How well do first-principles methods describe Ti3O5 (C2/c)?

Density. Calculations give 3.61 g/cm³ with HSE. Experiment gives 4.35 g/cm³ (γ, monoclinic, X-ray density).

Volume. Calculations give 12.84 Å³/atom with HSE. Experiment gives 10.68 Å³/atom (300 K, diffraction).